Calculated properties

HSE06, with r2SCAN's spin-orbit correction predicts that BeGeAsP in #9 has a theoretical band gap Eg in the photovoltaic cell of 1.32 eV.
HSE06, with r2SCAN's spin-orbit correction gives K2MoS4 in Pnma a theoretical band gap Eg in the photovoltaic cell of 2.09 eV.
HSE06, with r2SCAN's spin-orbit correction predicts that RbGe₃As₃ in #62 has a theoretical band gap Eg in the photovoltaic cell of 1.47 eV.
HSE06, without spin-orbit coupling predicts that Ca2CuZn2P3 in P63/mmc has a theoretical band gap Eg in the photovoltaic cell of 0.87 eV.
HSE06, with r2SCAN's spin-orbit correction predicts that RbLiMgS₂ in #119 has a theoretical band gap Eg in the photovoltaic cell of 4.22 eV.
HSE06, with r2SCAN's spin-orbit correction gives Cd4BeTe5 in Imm2 (light: lamp, lifetime: 1, gap: HSE06, bands: semilocal) a theoretical band gap Eg in the photovoltaic cell of 1.63 eV.
HSE06, with r2SCAN's spin-orbit correction predicts that LaAs₂ in #14 has a theoretical band gap Eg in the photovoltaic cell of 0.41 eV.
HSE06, with r2SCAN's spin-orbit correction predicts that CdInSbTe in #160 has a theoretical band gap Eg in the photovoltaic cell of 0.59 eV.
HSE06, with r2SCAN's spin-orbit correction gives GeP2S6 in R3 a theoretical band gap Eg in the photovoltaic cell of 1.79 eV.
G0W0 from r2SCAN, with r2SCAN's spin-orbit correction gives Ag₂BeSiTe₄ in #82 (light: lamp, lifetime: 1, gap: G0W0, bands: semilocal) a theoretical band gap Eg in the photovoltaic cell of 1.74 eV.
HSE06, with r2SCAN's spin-orbit correction predicts that ordered Ge₀.₂₅Si₀.₇₅ in #115 has a theoretical band gap Eg in the photovoltaic cell of 0.88 eV.
HSE06, with r2SCAN's spin-orbit correction predicts that ordered Cd₀.₇₅Zn₀.₂₅Te in #121 has a theoretical band gap Eg in the photovoltaic cell of 1.45 eV.
HSE06, without spin-orbit coupling predicts that Er₂O₂Se in #164 (remark: 4f levels left out) has a theoretical band gap Eg in the photovoltaic cell of 3.10 eV.
HSE06, with r2SCAN's spin-orbit correction predicts that Na3BiO4 in P2/c has a theoretical band gap Eg in the photovoltaic cell of 2.61 eV. Measurements on it find a band gap of 2.61 eV (monoclinic, powder).
HSE06, with r2SCAN's spin-orbit correction predicts that AgAlGeTe4 in I-4 has a theoretical band gap Eg in the photovoltaic cell of 0.89 eV.
G0W0 from r2SCAN, with r2SCAN's spin-orbit correction gives GaAsSe in #62 (light: 638, lifetime: 1, gap: G0W0, bands: semilocal) a theoretical band gap Eg in the photovoltaic cell of 2.11 eV.
HSE06, with r2SCAN's spin-orbit correction predicts that Cd2ZnS3 in Imm2 has a theoretical band gap Eg in the photovoltaic cell of 2.36 eV.
HSE06, with r2SCAN's spin-orbit correction predicts that PbZrS3 in Pnma has a theoretical band gap Eg in the photovoltaic cell of 1.66 eV.
HSE06, with r2SCAN's spin-orbit correction predicts that ZrSnO₃ in #148 has a theoretical band gap Eg in the photovoltaic cell of 2.80 eV.
HSE06, with r2SCAN's spin-orbit correction gives Cu₂MgSiTe₃S in #8 a theoretical band gap Eg in the photovoltaic cell of 1.70 eV.
G0W0 from r2SCAN, with r2SCAN's spin-orbit correction gives Ba2BiTaO6 in C2/m (light: sun, lifetime: 1, gap: G0W0, bands: semilocal) a theoretical band gap Eg in the photovoltaic cell of 3.27 eV. Measurements on Ba2BiTaO6 (R-3) find a band gap of 3.2 eV (film, 40 nm, optical absorption).
HSE06, with r2SCAN's spin-orbit correction gives SbSe₂ in #36 a theoretical band gap Eg in the photovoltaic cell of 0.73 eV.
G0W0 from r2SCAN, without spin-orbit coupling predicts that Er₃GaS₆ in #36 (light: 450, lifetime: 1, gap: G0W0, bands: semilocal) (remark: 4f levels left out) has a theoretical band gap Eg in the photovoltaic cell of 3.63 eV. As measured, Er3GaS6 (Cmc21) has a band gap of 3.08 eV (powder, optical absorption edge).
HSE06, with r2SCAN's spin-orbit correction gives Ba₃Bi₂O₆ in #139 a theoretical band gap Eg in the photovoltaic cell of 1.04 eV.